Calculated properties

| crystal | space group | system | method | computed band gap [eV] | experiment |
|---|---|---|---|---|---|
| Mg2PbZnTe4 | Pm | +1.5% uniaxial strain along [100] | evGW0@r2SCAN | 1.40 | - |
| monoclinic K₂TeBr₄I₂ | C2/m, monoclinic | ε_biax = -2% in the (010) plane | DFT-PBEsol | 1.58 | - |
| triclinic C₆H₁₂AgN₂O₈ | P1̄, triclinic | at 8 gigapascals | HSE06+D3(BJ) | 0.00 | - |
| cubic LiZrIrSi | F4̄3m, cubic | - | DFT-HSE06 | 2.17 | - |
| cubic LaAs | Pm3̄m, cubic | - | HSE12s | 0.00 | - |
| cubic perovskite TlNiF₃ | - | under biaxial strain of +2% in the (110) plane, other dimensions fixed | DFT-r2SCAN | 2.71 | - |
| HfSSe | P63mc | - | r2SCAN+rVV10 | 1.09 | - |
| tetragonal BaHfN₂ | P4/nmm, tetragonal | - | DD-RSH-CAM | 2.49 | band gap = 2.17 eV (polycrystal, optical absorption edge) |
| monoclinic Sb₃Ga₂P₂As₃ | Cm, monoclinic | - | DFT-HSE06 | 0.00 | - |
| orthorhombic Sn₄PbSi₃ | Amm2, orthorhombic | - | DFT (LDA) | 0.00 | - |
| wurtzite-derived ZnSiN₂ | - | [100]–[010] shear strain: +3.6% | DD-RSH-CAM | 5.48 | - |
| tetragonal Pb₃CdSSe₃ | P4mm, tetragonal | ε_biax = -1% in the (001) plane | WC | 0.00 | - |